Formula  Symmetry  measured  Functional  Remark  Result
stannite Cu2MnSnS4  -  ordered moment 4.28 μB (single crystal, for Mn, 2 K, single-crystal neutron diffraction), saturation moment per atom 0.5875 μB (in a saturating field, 1.4 K, vibrating-sample magnetometry)  DFT-PBE  -  maximum local magnetic moment 3.94 μB; saturation magnetization 0.00 T; magnitude of the spin polarization at the Fermi level 0.0 %; E(lowest non-FM order) − E(FM) -10 meV per magnetic atom
La2CrVO6  P2_1/c, no. 14  -  r²SCAN+rVV10  -  maximum local magnetic moment 2.28 μB; saturation magnetization 0.10 T; E(lowest non-FM order) − E(FM) -72 meV per magnetic atom
LiV2Br6  Fdd2, no. 43  -  r²SCAN+U  -  maximum local magnetic moment 2.52 μB; saturation magnetization 0.24 T; E(lowest non-FM order) − E(FM) 7.9 meV per magnetic atom
CrSbTe3  Pnma, no. 62  -  r²SCAN+rVV10  -  maximum local magnetic moment 3.17 μB; saturation magnetization 0.00 T; E(lowest non-FM order) − E(FM) -3 meV per magnetic atom
GdCuPb  P6_3mc, no. 186  -  DFT-r2SCAN  -  maximum local magnetic moment 7.12 μB; saturation magnetization 0.00 T; magnitude of the spin polarization at the Fermi level 0.0 %; E(lowest non-FM order) − E(FM) -17 meV per magnetic atom
Ca3Ti2Ir2O12  Pm, no. 6  -  r²SCAN+rVV10  -  maximum local magnetic moment 0.74 μB; saturation magnetization 0.00 T; E(lowest non-FM order) − E(FM) -23.8 meV per magnetic atom
Co4Cr16O39  Pmm2, no. 25  -  r²SCAN+U  the magnetic order is undecided  maximum local magnetic moment 1.90 μB
MnCl3  R-3, no. 148  -  DFT-HSE06  -  maximum local magnetic moment 4.43 μB; saturation magnetization 0.52 T; E(lowest non-FM order) − E(FM) 23 meV per magnetic atom
Na2MnN  P4/nmm, no. 129  -  DFT-r2SCAN  -  maximum local magnetic moment 3.02 μB; saturation magnetization 0.00 T; magnitude of the spin polarization at the Fermi level 0.0 %; E(lowest non-FM order) − E(FM) -213 meV per magnetic atom
PaSbTe  P4/nmm, no. 129  -  r²SCAN+rVV10  -  maximum local magnetic moment 1.20 μB; saturation magnetization 0.00 T; magnitude of the spin polarization at the Fermi level 0.0 %; E(lowest non-FM order) − E(FM) -19 meV per magnetic atom
NiCrIO6  P4_2nm, no. 102  -  r²SCAN+U  -  maximum local magnetic moment 2.41 μB; saturation magnetization 0.00 T; E(lowest non-FM order) − E(FM) -5.4 meV per magnetic atom
Mn2ZrSn  Fm-3m, no. 225  -  DFT-r2SCAN  -  maximum local magnetic moment 3.59 μB; saturation magnetization 1.00 T; magnitude of the spin polarization at the Fermi level 42 %; E(lowest non-FM order) − E(FM) 68 meV per magnetic atom
Ba2FeSbO6  Cmmm, no. 65  -  r²SCAN+U  -  maximum local magnetic moment 3.92 μB; saturation magnetization 0.00 T; E(lowest non-FM order) − E(FM) -172 meV per magnetic atom
Tl2VBr4F2  I4/mmm  -  r²SCAN+rVV10  -  maximum local magnetic moment 0.72 μB; saturation magnetization 0.00 T; E(lowest non-FM order) − E(FM) -1 meV per magnetic atom
AgTiF6  P-1  -  r²SCAN+U  -  maximum local magnetic moment 0.62 μB; saturation magnetization 0.00 T; E(lowest non-FM order) − E(FM) -1 meV per magnetic atom
KLiNi2O4  C2/m, no. 12  -  r²SCAN+U  -  maximum local magnetic moment 1.00 μB; saturation magnetization 0.00 T; E(lowest non-FM order) − E(FM) -6 meV per magnetic atom